Computed values

CaNi2SiAs (I4mm), point defect Ga_As, on 1 of 5 sublattice sites by r2SCAN → substitution energy E_sub 0.80 eV
RbNaTeBr6 (P312), (11-20)-oriented surface, 3.7 Å thick film by rMS-RPBEl (remark: doubtful: it includes the strain energy of another functional's geometry) → γ_surf 0.18 J/m2
K3F2Br (Immm), (100)-oriented surface, 6.4 Å thick film by HSE06 → theoretical energy band gap 4.19 eV
LiLuS2 (I4_1/amd) by PET-OMAD-S (machine-learned potential) → B_0 60 GPa
TiNb2Al2 (P4/mbm), point defect H_i (q = 0), 30-atom host supercell, chemical potentials taken from the elemental phases by rev-vdW-DF2 (remark: doubtful: it includes the strain energy of another functional's geometry) → formation energy E_f -0.96 eV
Ca3RhZn3 (P-1), Al substituting for Zn (3-fold site), 1 in 12 by HSE06 → density of electronic states g(E) within roughly 0.4 eV on either side of the Fermi level 0.504 states/eV per atom
GeSi3 (P3m1), Al substituting for Si (site 3 of 6), 1 in 24 by PET-OMat-S (machine-learned potential) → substitution energy E_sub 0.63 eV
Mg3HfAu4 (P4/mmm), (110)-oriented surface, 9.1 Å thick film by r2SCAN → γ_surf 1.10 J/m2
FrInO2 (I-42d) by r2SCAN → E_form -1.63 eV/atom
Fe2Pd6Ag (C2/m), (001)-oriented surface, 7.6 Å thick film by LDA → density of electronic states g(E) within roughly 0.2 eV on either side of the Fermi level 0.792 states/eV per atom, spin polarization near the Fermi level -62.99 %, highest spin moment of any atom 3.400 Bohr magnetons
ScNi2Si (P6_3/mmc), point defect Si_i (q = 0), calculated in a cell of 32 atoms by r2SCAN → density of electronic states g(E) within roughly 0.4 eV on either side of the Fermi level 0.462 states/eV per atom
Heusler Co2FeSi by LDA → density of electronic states g(E) within roughly 0.4 eV on either side of the Fermi level 1.269 states/eV per atom, spin polarization near the Fermi level -65.68 %, highest spin moment of any atom 2.563 Bohr magnetons [measured: ordered moment = 2.6 μB (L2_1 full Heusler, for Fe, 300 K, XMCD at L2)]
SrPb2O2Cl2 (C2/m), sheet, 3L by LDA → EA 3.72 eV
Na6OTe2 (P-3m1) by HSE06 → theoretical largest E_g near the Fermi energy 2.250 eV, theoretical E_gap (HOMO-LUMO) 2.250 eV
Ti6PdAu (Pm-3) by AM05 → density of electronic states g(E) within roughly 0.4 eV on either side of the Fermi level 1.258 states/eV per atom
Ca2Pd2Cu (Immm), point defect V_Ca (q = 0), calculated in a cell of 30 atoms by optB88-vdW → density of electronic states g(E) within roughly 0.4 eV on either side of the Fermi level 0.369 states/eV per atom
Ta3W13 (Amm2), point defect Nb_Ta (next to 2 Ta and 6 W), on 1 of 6 sublattice sites by HSE06 → density of electronic states g(E) within roughly 0.4 eV on either side of the Fermi level 0.307 states/eV per atom
LiLa2FeO6 (R-3), point defect S_O, on 1 of 24 sublattice sites by r2SCAN (remark: not the ground state) → net spin magnetisation per cell 12 Bohr magnetons, highest spin moment of any atom 2.473 Bohr magnetons
Ca2IrSi (R3m), point defect V_Si (q = 0), calculated in a cell of 28 atoms by PBEsol → density of electronic states g(E) within roughly 0.4 eV on either side of the Fermi level 0.689 states/eV per atom
SrAgO2 (P4/mmm), neutral H interstitial, 32-atom cell by MS-B86bl → density of electronic states g(E) within roughly 0.4 eV on either side of the Fermi level 0.117 states/eV per atom
AcFBrI (R3m) by r2SCAN+D3(BJ) → a-axis lattice constant 4.401 angstrom, c lattice constant 22.52 angstrom, density ρ 5.970 g/cm^3, average nearest-neighbor distance 2.927 angstrom, average interlayer distance d 7.508 angstrom
KScRu2O6 (Imm2), (100) surface, 8.4 Å film by BEEF-vdW (remark: doubtful: the run may have ended in a false, metastable or unconverged electronic or spin state) → work function φ 4.84 eV
SrMg3Cu8 (P3m1), point defect Mn_Cu (next to 6 Cu, 3 Mg and 3 Sr), on 1 of 24 sublattice sites by mBEEF → density of electronic states g(E) within roughly 0.4 eV on either side of the Fermi level 0.373 states/eV per atom, spin polarization near the Fermi level -6.45 %, net spin magnetisation per cell 4.282 Bohr magnetons, highest spin moment of any atom 4.064 Bohr magnetons
β′-Mg9Si5, point defect Al_Si (site 2 of 3), on 1 of 10 sublattice sites by r2SCAN → substitution energy E_sub 0.74 eV
AgBGeO4 (I-4), (100)-oriented surface, 4.9 Å thick film by r2SCAN → average nearest-neighbor distance 1.630 angstrom, slab thickness d between the centres of the outermost atoms 3.699 angstrom, closest atom–atom distance 1.436 angstrom
RuPdGa2 (Fm-3m), (110)-oriented surface, 10.7 Å thick film by HSE06 (remark: doubtful: it includes the strain energy of another functional's geometry) → γ_surf 1.24 J/m2
Ga5BAs6 (Pm) by PBEsol → volume per atom 21.0 Å³/atom
Mg3WO6 (P2_1/c), point defect Mo_W, on 1 of 4 sublattice sites by r2SCAN → a-axis lattice constant 5.092 angstrom, cell parameter along the b axis 5.300 angstrom, c lattice constant 9.088 angstrom, average nearest-neighbor distance at the 6-coordinate dopant site 1.917 angstrom, per-atom volume change ΔV/V_0 -0.162 %
BaAg2GeS4 (I222) by HSE06 → volume per atom 24.0 Å³/atom [measured: BaAg2GeS4 (I-42m): volume = 23.36 Å³/atom (diffraction)]
NaIn2GaI4 (P2/m) by PBEsol → theoretical largest E_g near the Fermi energy 1.013 eV, theoretical E_gap (HOMO-LUMO) 1.013 eV
SrAu2P (I-4m2) by BEEF-vdW → C13 34.06 GPa, C33 103.3 GPa, C44 0.81 GPa, Poisson's ratio (Voigt–Reuss–Hill average) 0.413
Ca4MgAu (F-43m), point defect Li_Mg, on 1 of 4 sublattice sites by BEEF-vdW → density of electronic states g(E) within roughly 0.4 eV on either side of the Fermi level 0.944 states/eV per atom